{"compound": "Li2HfS3", "space_group": "Immm", "method": "rev-vdW-DF2", "signed distance to the hull of all other phases (positive above) [meV atom⁻¹]": 26}
{"compound": "Rb2MnPdCl6", "space_group": "P4/mmm", "method": "r2SCAN+U+rVV10", "density ρ [g/cm^3]": 3.66, "signed distance to the hull of all other phases (positive above) [meV atom⁻¹]": 11}
{"compound": "Cs₄Cd₂Br₃Cl₅", "space_group": "Pm", "method": "DFT (r2SCAN)", "density ρ [g/cm^3]": 3.57, "signed distance to the hull of all other phases (positive above) [meV atom⁻¹]": 36, "E_coh [eV/atom]": 2.91}
{"compound": "pyrochlore Lu₂Rh₂O₇", "method": "DFT (r2SCAN)", "net spin moment [μB per atom]": 0.18}
{"compound": "FePS₄", "space_group": "I222", "method": "r2SCAN+rVV10", "density ρ [g/cm^3]": 2.49, "E_coh [eV/atom]": 3.76}
{"compound": "rock salt LaSb", "space_group": "Fm3̄m", "method": "DFT (PBE)", "ΔE_f [eV/atom]": -1.28, "measured": "formation enthalpy = -261.1 kJ/mol (300 K, direct-reaction isoperibol calorimetry)"}
{"compound": "Ti₂CuAl₅", "space_group": "P4/mmm", "method": "DFT (r2SCAN)", "shear modulus G [GPa]": 90, "Young's modulus [GPa]": 216}
{"compound": "NbFeP", "space_group": "Pnma", "method": "DFT (PBE)", "density ρ [g/cm^3]": 7.79, "signed distance to the hull of all other phases (positive above) [meV atom⁻¹]": -129, "E_coh [eV/atom]": 6.04, "N(E_F) [per eV per atom]": 0.29}
{"compound": "BaZn(CO3)2", "space_group": "R-3c", "method": "PBE0", "average volume per atom [Å3/atom]": 12.6}
{"compound": "NaZrS2", "space_group": "R-3m", "method": "rev-vdW-DF2", "net spin moment [μB per atom]": 0.00}
{"compound": "orthorhombic TlI", "method": "r2SCAN+rVV10", "bulk modulus B_0 [GPa]": 19, "measured": "bulk modulus = 17.1 GPa"}
{"compound": "MgV₂H₆", "space_group": "R3̄m", "method": "DFT (PBE)", "net spin moment [μB per atom]": 0.00}
{"compound": "Li2PbO2", "space_group": "C2/c", "method": "DFT (r2SCAN)", "average volume per atom [Å3/atom]": 11.9}
{"compound": "Np₃Pd₂BiAs₂", "space_group": "R3̄m", "method": "DFT (PBE)", "average volume per atom [Å3/atom]": 23.7}
{"compound": "Mn3CuSi4", "space_group": "R3", "method": "DFT (r2SCAN)", "bulk modulus B_0 [GPa]": 187}
{"compound": "YPtZn₂", "space_group": "Cmcm", "method": "the RPA on formation and cohesion (on PBEsol's orbitals)", "random-phase-approximation (RPA) formation energy [eV/atom]": -0.76}